Formula & Symmetry & System & Functional & Atomic volume [Å3/atom] & experimental value \\
\hline
hexagonal rhodium monoboride & - & - & MACE-MPA-0 (machine-learned potential) & 10 & - \\
HfZrTi2Nb2N6 & P3m1 & - & PBEsol & 10 & - \\
orthorhombic Si$_{2}$GeO$_{6}$ & C222, No. 21 & under 5 GPa pressure & PBEsol & 14 & - \\
FeCoB2 & Pmn21 & -1% biaxial strain in the (010) plane & revPBE & 8 & - \\
orthorhombic Co$_{2}$K$_{2}$O$_{4}$Rb & F222 & - & PBE+U & 17 & - \\
monoclinic Se$_{3}$Cl$_{2}$ & P2$_{1}$/c, No. 14 & +1.2% axial strain in the [100] direction & PBE+D3(BJ) & 26 & - \\
trigonal GaBNP & P3m1, No. 156 & - & PBE+D4 & 12 & - \\
B20 RhSi & P213 & - & PBE & 13 & RhSi (P21/c): volume 13.04 Å³/atom (diffraction) \\
monoclinic In$_{2}$GaAlN$_{4}$ & Cm, No. 8 & - & PBE & 13 & - \\
calcite-type nickelous carbonate & - & +1% axial strain in the [11$\bar{2}$0] direction & PET-OMat-S (machine-learned potential) & 9 & unstrained NiCO3 (R-3c): volume 8.98 Å³/atom (diffraction) \\
trigonal Pb$_{2}$CGe & P3m1, No. 156 & - & PBE & 26 & - \\
PbHfO2S & P4/mmm & - & PBE & 18 & - \\